Simulation summary

compound; symmetry; system; functional; remark; result; observed
HfSn3C4; P-43m; -; PET-OMAD-S (machine-learned potential); -; formation enthalpy 0.56 eV atom⁻¹; -
tetragonal Na2TaNbO6; P4/m; -; GGA-PBE; doubtful; average electron effective mass 0.43 m0; -
anatase hafnium dioxide; -; -; GGA-PBEsol; -; energy difference ΔE with respect to the Pbca phase 30.24 meV atom⁻¹; -
monoclinic W2Mo2Se7Te; Pm; -; GFN1-xTB (tight binding); doubtful: it relaxed to a cell whose proportions differ from the given one's by over 8%; cell volume per atom 19.2 A^3/atom; -
TaNbCo6; P4/mmm; at 16 GPa; r²SCAN; -; electronic DOS in a window of about ±0.2 eV centered on the Fermi energy 0.797 states/eV per atom; -
rhombohedral In2TeSe; R3m; -; LDA; without LO-TO splitting; highest-frequency Γ mode without LO–TO splitting 212 cm⁻¹; -
Ga2NSb; Cm; -; GGA-PBEsol; -; formation enthalpy -0.02 eV atom⁻¹; -
spinel Y2CdS4; -; ε_biax = +1% in the (001) plane; r²SCAN+D3(BJ); -; "mean high-frequency relative permittivity 5.510; n∞ (orientational average) 2.347"; -
rhombohedral MgCdSe2; R3m; -; PET-MAD-S 1.6 (machine-learned potential); -; lowest Γ-point phonon frequency excluding acoustic modes (imaginary reported as negative) 46.95 cm⁻¹; -
B2 caesium bromide; -; constrained to the CsCl lattice; GGA-PBEsol; without LO-TO splitting; highest-frequency Γ mode without LO–TO splitting 97 cm⁻¹; unstrained CsBr (Pm-3m): highest zone-centre phonon = 76.39 cm⁻¹ (measured phonon dispersion)
trigonal Hg2SSe; P3m1; (0001)-plane biaxial strain: -3%, cell clamped out of plane; LDA; -; "E_strained − E_unstrained 22.45 meV atom⁻¹; average in-plane normal stress (+ tensile, − compressive) -4.564 GPa"; -
trigonal LaLuAl2O6; P-3m1; -; GGA-PBEsol; -; elastic-constant Debye temperature TD 472.8 K; -